Calculated properties

24R-SiC [R3m], Al substituting for Si (site 3 of 8), 12.5% Al
functional: DFT (PBEsol)
calculated width of the largest electronic gap close to EF: 0.589 eV
calculated gap between the highest occupied and lowest unoccupied levels: 0.000 eV
experimental value: undoped SiC (24-layer polytype, R3m): band gap = 2.73 eV (optical)